r2SCAN predicts that Mn2BaO3 in Immm, #71 has a calculated min. direct gap of 1.68 eV.

HSE06 predicts that hexagonal lanthanum chloride has a calculated electronic band gap of 5.76 eV. In experiments on LaCl3 (P63/m), the band gap is 7.0 eV.

r2SCAN+U gives MnPd2F6 in P21/c a ΔHf of -1.93 eV per atom.

HSE06 gives PdPtI4 in P21 a calculated min. direct gap of 1.45 eV.

PBE gives MgBa in Cmcm, #63 a net magnetic moment μ of 0.00 μ_B/atom.

r2SCAN predicts that CaPdF4 in I4/mcm has a net magnetic moment μ of 0.00 μ_B/atom.

HSE06 predicts that NiSr2H5 in Pmn21, #31 has a volume of 12.9 Å³/atom.

r2SCAN gives BiZrF7 in Cmcm a volume of 18.8 Å³/atom.

HSE06 gives Cs3TeO3I in R3m, #160 a calculated electronic band gap of 4.61 eV.

r2SCAN gives RhTi2 in I4/mmm, #139 a net magnetic moment μ of 0.00 μ_B/atom.

r2SCAN+rVV10 predicts that CrKSCl2 in P4/mmm, #123 has a calculated electronic band gap of 0.00 eV.

r2SCANh predicts that Mo2ScTlO8 in P-3m1, #164 has a net magnetic moment μ of 0.00 μ_B/atom.